{"compound": "PtNiTe2", "space_group": "R3m", "system": "ε_biax = -0.5% in the (0001) plane", "method": "PBE", "density of states within about 0.2 eV of the Fermi level [states/eV per atom]": 0.517, "mean Fermi velocity [10⁵ m/s]": 6.996}
{"compound": "GaInPSb", "space_group": "Pmm2", "system": "(001) plane strained biaxially by +2%, remaining dimensions unchanged", "method": "PET-OMAD-S (machine-learned potential)", "lowest optical phonon at the zone centre (negative if imaginary) [cm⁻¹]": 59.85}
{"compound": "Co2PdPtNi2", "space_group": "P3m1", "system": "-1.6% [0001] uniaxial strain", "method": "PBEsol", "mean transverse strain [%]": 0.404}
{"compound": "spinel CdIn2O4", "space_group": "Fd-3m", "method": "HSE06@PBE", "calculated band gap [eV]": 2.4}
{"compound": "CoCuIn", "space_group": "P63/mmc", "method": "MACE-MPA-0 (machine-learned potential)", "shear modulus (Hill average) [GPa]": 36.39, "Young's modulus (Hill average) [GPa]": 99.31, "elastic constant C11 [GPa]": 182.6, "elastic constant C12 [GPa]": 136.4, "elastic constant C13 [GPa]": 56.27, "elastic constant C33 [GPa]": 238.3}
{"compound": "W2S3Se", "space_group": "Pmm2", "system": "+2% [001] uniaxial strain, lateral dimensions fixed", "method": "PBE+D3(BJ)", "remark": "without LO-TO splitting", "highest zone-center phonon [cm-1]": 424}
{"compound": "KLiSbNbO6", "space_group": "R3", "method": "SevenNet-l3i5+D3(BJ) (machine-learned potential)", "lowest optical phonon at the zone centre (negative if imaginary) [cm⁻¹]": 100.4}
{"compound": "PdNi3Si4", "space_group": "Pm", "method": "PET-OMat-S (machine-learned potential)", "lowest optical phonon at the zone centre (negative if imaginary) [cm⁻¹]": 124.8}
{"compound": "KLaSn2O6", "space_group": "P4/mmm", "method": "GW (G0W0 from PBE)", "calculated smallest direct gap [eV]": 3.024}
{"compound": "DyTiSi", "space_group": "P4/nmm", "method": "r2SCAN", "calculated band gap [eV]": 0.0}
{"compound": "InScZnO4", "space_group": "R3m", "system": "ε_biax = +1% in the (0001) plane", "method": "LDA", "volume [Å³/atom]": 12}
{"compound": "Co5Ni3SiGe3", "space_group": "P3m1", "method": "RPBE", "density of states within about 0.4 eV of the Fermi level [states/eV per atom]": 0.824, "spin polarisation near the Fermi level [%]": -9.30, "largest spin moment on one atom [μB]": 0.445}
{"compound": "HfZrN2", "space_group": "P4/mmm", "system": "-1.5% uniaxial strain along [110], other dimensions held", "method": "SevenNet-l3i5 (machine-learned potential)", "energy relative to the unstrained cell [meV/atom]": 4.325, "uniaxial stress, positive in tension [GPa]": -7.931}
{"compound": "Sr2TiSnO6", "space_group": "P4/mmm", "method": "PBE", "formation energy [eV/atom]": -2.6}
{"compound": "TaNb3N4", "space_group": "C2", "system": "C2 configuration, 44% heteroatomic pairs", "method": "PBEsol", "density of states within about 0.4 eV of the Fermi level [states/eV per atom]": 0.112, "energy relative to the C2 order with 50% unlike pairs [meV/atom]": -0.509}
{"compound": "Hf2S3Se", "space_group": "P3m1", "method": "PET-OMAD-S+D3(BJ) (machine-learned potential)", "shear modulus (Hill average) [GPa]": 33.17, "Young's modulus (Hill average) [GPa]": 80.26, "elastic constant C11 [GPa]": 132.2, "elastic constant C12 [GPa]": 25.70, "elastic constant C13 [GPa]": 16.41, "elastic constant C33 [GPa]": 62.34}
{"compound": "HfZrSeS3O2", "system": "sheet, +1% biaxial strain in its plane", "method": "HSEsol", "remark": "doubtful", "ionization potential [eV]": 6.0}
{"compound": "Y2In3N5", "space_group": "Immm", "method": "r2SCAN", "volume [Å³/atom]": 14}
{"compound": "MgAg2Al", "space_group": "Fm-3m", "method": "PBE+D3(BJ)", "density of states within about 0.2 eV of the Fermi level [states/eV per atom]": 0.208, "mean Fermi velocity [10⁵ m/s]": 13.35}
{"compound": "cubic SrTiO3", "system": "+2% [110] uniaxial strain, lateral dimensions fixed", "method": "PW91", "electron effective mass [m_e]": 0.58, "observed": "SrTiO3 (Pm-3m): electron mass = 1.5 mₑ (a cyclotron mass, at a low temperature, by quantum oscillations, on electron-doped single crystals)"}
{"compound": "TiTaSi2", "space_group": "R-3m", "system": "(0001) plane strained biaxially by +2%, remaining dimensions unchanged", "method": "PBE", "density of states within about 0.2 eV of the Fermi level [states/eV per atom]": 0.645, "mean Fermi velocity [10⁵ m/s]": 3.874, "energy relative to the unstrained cell [meV/atom]": 11.08, "mean in-plane stress, positive in tension [GPa]": 5.198}
{"compound": "HgSO4", "space_group": "F-43m", "method": "LDA", "lowest optical phonon at the zone centre (negative if imaginary) [cm⁻¹]": -159.6}
{"compound": "MgHgZnTe3", "space_group": "Imm2", "system": "+1% uniaxial strain along [010]", "method": "PET-OMAD-S (machine-learned potential)", "volume [Å³/atom]": 32}
{"compound": "LaRu2BiO6", "space_group": "R32", "method": "PBEsol", "formation energy [eV/atom]": -1.6}
{"compound": "TiW2ZrSi4", "space_group": "Pmm2", "method": "PBE", "density [g/cm³]": 8.121, "mean distance to the nearest neighbour [Å]": 2.601, "lattice constant a [Å]": 3.022, "lattice constant b [Å]": 8.011, "lattice constant c [Å]": 5.229, "mean distance from the Zr site to its 12 nearest neighbours [Å]": 2.890}
{"compound": "PbZn3Se2Te2", "space_group": "Cm", "system": "ε_biax = +1.2% in the (010) plane", "method": "PBEsol", "volume [Å³/atom]": 28}
{"compound": "Ti2CN", "space_group": "R-3m", "system": "ε_biax = -3% in the (0001) plane", "method": "GFN1-xTB (tight binding)", "volume [Å³/atom]": 9}
{"compound": "NiO", "space_group": "P4/mmm", "system": "fixed SnO cell", "method": "r2SCAN", "density of states within about 0.4 eV of the Fermi level [states/eV per atom]": 0.607, "spin polarisation near the Fermi level [%]": -56.33, "largest spin moment on one atom [μB]": 1.164, "observed": "unstrained NiO (Fm-3m): ordered moment = 2 μB (for Ni, bulk)"}
{"compound": "SrCaAl2O6", "space_group": "P4/mmm", "system": "+0.75% uniaxial strain along [001]", "method": "r2SCAN", "density of states within about 0.2 eV of the Fermi level [states/eV per atom]": 0.610}
{"compound": "InGaS2", "system": "sheet, on the lattice of InGaSe2", "method": "PBE", "electron effective mass [m_e]": 0.20}
{"compound": "MgZn2O3", "space_group": "Cmc21", "method": "mBJ", "electron effective mass [m_e]": 0.39}
{"compound": "Zn4GaAl7", "space_group": "R3m", "method": "MACE-MPA-0 (machine-learned potential)", "remark": "without LO-TO splitting", "highest zone-center phonon [cm-1]": 251}